MnP-type platinum silicide, (100) slab, slab thickness = 8.4 Å; DFT (PBEsol); surface energy: 1.8 J/m2
Pb$_2$ZrTiO$_6$ (PZT 50/50) (Amm2), (010) slab, slab thickness = 12.0 Å; DFT-LDA; electron affinity: 3.3 eV
Pt$_3$S$_2$Se$_4$ (P-3m1), $\mathrm{Cl_{Se}}$ defect (site 2 of 2), site fraction 1/16; revPBE; density of states within about 0.4 eV of the Fermi level: 0.262 states/eV per atom
WMoO$_4$ (P-6m2); PBE+D3(BJ); calculated widest gap near the Fermi level: 0.443 eV; calculated gap between filled and empty levels: 0.443 eV
IrO$_2$ (iridium oxide), (100)-oriented slab, thickness: approx. 11 Å; DFT (PBEsol); work function: 6.1 eV
2H ε-gallium selenide; PBE+D3(BJ); volume: 24 Å³/atom; vs lab value: volume 24.14 Å³/atom (diffraction)
MoSi$_2$ (molybdenum disilicide), (100)-oriented slab, thickness ~8 Å, W replacing the outermost Mo atoms; r2SCAN meta-GGA; density of states within about 0.2 eV of the Fermi level: 0.539 states/eV per atom
SnGeSiN$_4$ (Cc); r2SCAN meta-GGA; calculated widest gap near the Fermi level: 2.042 eV; calculated gap between filled and empty levels: 2.042 eV